{"formula": "NaH6SO6F", "sg": "R3", "xc": "SevenNet-0 (machine-learned potential)", "volume [Å³/atom]": 8.4}
{"formula": "GST124", "sg": "R3m", "case": "-1.5% uniaxial strain along [1-100]", "xc": "rev-vdW-DF2", "volume [Å³/atom]": 31.0}
{"formula": "orthorhombic germanium selenide", "case": "-0.8% biaxial strain in the (100) plane", "measured": "unstrained GeSe (Pnma): volume = 22.91 Å³/atom (diffraction)", "xc": "LDA", "volume [Å³/atom]": 21.0}
{"formula": "In4PN3", "sg": "P-43m", "xc": "AM05", "volume [Å³/atom]": 18.1}
{"formula": "Fe4PtNi3", "sg": "C2/m", "case": "-1% biaxial strain in the (001) plane", "xc": "EAM (force field)", "volume [Å³/atom]": 11.3}
{"formula": "Li4Co3OF8", "sg": "Cm", "case": "+2% biaxial strain in the (100) plane", "xc": "GGA-PBEsol", "volume [Å³/atom]": 9.5}
{"formula": "PbSnSSe", "sg": "R3m", "case": "+1.6% biaxial strain in the (0001) plane", "xc": "LAK", "remark": "doubtful: it relaxed to a cell whose proportions differ from the given one's by over 8%", "volume [Å³/atom]": 30.8}
{"formula": "high-temperature tetragonal lanthanum cuprate", "measured": "La2CuO4 (Cmce): volume = 13.58 Å³/atom (diffraction)", "xc": "LDA", "volume [Å³/atom]": 13.6}
{"formula": "MgCdS2", "sg": "R3m", "case": "+1.5% biaxial strain in the (10-10) plane", "xc": "GGA-PBEsol", "volume [Å³/atom]": 24.0}
{"formula": "ScTaO4", "sg": "P-4m2", "case": "at 2.5 GPa", "xc": "PET-OMat-S (machine-learned potential)", "volume [Å³/atom]": 10.7}
{"formula": "SnSiO4", "sg": "P21/c", "case": "-1% uniaxial strain along [100]", "xc": "PET-OMAD-S (machine-learned potential)", "volume [Å³/atom]": 9.8}
{"formula": "titanium orthosilicate", "sg": "Cmmm", "case": "+1.5% uniaxial strain along [001]", "xc": "SevenNet-l3i5 (machine-learned potential)", "volume [Å³/atom]": 9.4}
{"formula": "cesium cobalt trichloride", "sg": "P63/mmc", "measured": "volume = 27.09 Å³/atom (diffraction)", "xc": "PET-OMat-S (machine-learned potential)", "volume [Å³/atom]": 28.5}
{"formula": "ZrNb5CN5", "sg": "P3m1", "case": "+1% uniaxial strain along [11-20]", "xc": "PET-OMat-S (machine-learned potential)", "volume [Å³/atom]": 11.2}
{"formula": "L10 NiFe", "sg": "P4/mmm", "measured": "volume = 11.49 Å³/atom (diffraction)", "xc": "SevenNet-l3i5 (machine-learned potential)", "volume [Å³/atom]": 11.3}
{"formula": "Mg3B5C", "sg": "Amm2", "xc": "GGA-PBE", "volume [Å³/atom]": 9.2}
{"formula": "MgZn5Sb4", "sg": "P-42m", "xc": "GGA-PBE", "volume [Å³/atom]": 26.5}
{"formula": "LiZn7", "sg": "P-6m2", "xc": "GGA-PBEsol", "volume [Å³/atom]": 14.0}
{"formula": "Y2Mn2O7", "sg": "Fd-3m", "case": "-0.75% uniaxial strain along [001]", "measured": "unstrained Y2Mn2O7 (Fd-3m): volume = 11.03 Å³/atom (diffraction)", "xc": "GGA-PBEsol", "volume [Å³/atom]": 10.8}
{"formula": "Cd3Zn3SSe5", "sg": "P3m1", "xc": "PET-OMAD-S (machine-learned potential)", "volume [Å³/atom]": 24.6}
{"formula": "BiSbS3", "sg": "C2/m", "xc": "PET-OMAD-S+D3(BJ) (machine-learned potential)", "volume [Å³/atom]": 22.2}
{"formula": "B20 CoSi", "sg": "P213", "case": "+1.5% biaxial strain in the (001) plane", "xc": "GFN1-xTB (tight binding)", "volume [Å³/atom]": 11.7}
{"formula": "Mg3ZnO4", "sg": "R-3m", "case": "+0.5% uniaxial strain along [11-20]", "xc": "MACE-MPA-0 (machine-learned potential)", "volume [Å³/atom]": 9.8}
{"formula": "CrMoN2", "sg": "Cm", "case": "+2.4% biaxial strain in the (100) plane", "xc": "SevenNet-l3i5 (machine-learned potential)", "volume [Å³/atom]": 9.6}
{"formula": "SnGe4STe4", "sg": "R3m", "case": "-0.75% biaxial strain in the (11-20) plane", "xc": "rev-vdW-DF2", "volume [Å³/atom]": 26.8}
{"formula": "Pb2SnTiO6", "sg": "P4/mmm", "xc": "r2SCAN+rVV10", "volume [Å³/atom]": 12.7}
{"formula": "18R-zinc sulphide", "sg": "R3m", "measured": "ZnS (4-layer polytype, P63mc): volume = 19.81 Å³/atom (diffraction)", "xc": "GGA-PBEsol", "volume [Å³/atom]": 19.2}
{"formula": "otavite (cadmium carbonate)", "sg": "R-3c", "case": "-0.75% biaxial strain in the (10-10) plane", "measured": "unstrained CdCO3 (R-3c): volume = 11.39 Å³/atom (diffraction)", "xc": "PET-OMAD-S (machine-learned potential)", "volume [Å³/atom]": 11.3}
{"formula": "AgCd2GaO4", "sg": "P2/m", "xc": "GGA-PBE", "volume [Å³/atom]": 12.9}
{"formula": "ZrTi2O6", "sg": "C2", "xc": "GGA-PBEsol", "volume [Å³/atom]": 21.1}
{"formula": "B2 AgLa", "measured": "volume = 26.58 Å³/atom (diffraction)", "xc": "r²SCAN", "volume [Å³/atom]": 27.8}
{"formula": "NbSi5C5Sn", "sg": "Pm", "xc": "GGA-PBEsol", "volume [Å³/atom]": 13.6}